PBE gives HfWV2O8 (hafnium tungsten vanadium oxide) (#65) (collinear AFM, moments changing sign from one (110) plane to the next) a volume of 11 Å³ per atom. PBEsol predicts that RbLiF2 (rubidium lithium fluoride) (#15) ([100] axis strained uniaxially by +2.4%) has a volume of 16 Å³ per atom. Measurements on unstrained RbLiF2 (C2/c) find a volume of 15.92 Å³/atom (diffraction). r²SCAN predicts that B1 HfN has a volume of 11 Å³ per atom. Measurements on it find a volume of 11.53 Å³/atom (diffraction). PBE gives elpasolite Cs2LiYCl6 ([001] axis strained uniaxially by -1.6%) a volume of 30 Å³ per atom. Experimentally, unstrained Cs2LiYCl6 (Fm-3m) has a volume of 28.82 Å³/atom (diffraction).